As₄BaK₅Li₃MgNi₂S₄ (P1̄, triclinic); DFT-r2SCAN; volume 24.2 Å³/atom
SbSc₂SrW₄ (Cmcm, orthorhombic); DFT-r2SCAN; density 9.82 g/cm³; energy above competing phases 78 meV/atom; cohesive energy 5.83 eV/atom; states at Fermi level 0.60 per eV per atom
BLaPt₂ (P6₂22, hexagonal); DFT-r2SCAN; volume 17.8 Å³/atom [measured: volume 17.38 Å³/atom (diffraction)]
AlAs₂Cs₆Li₅S₂Te₂ (Pccm, orthorhombic); G0W0@r2SCAN; calculated band gap by G0W0 2.94 eV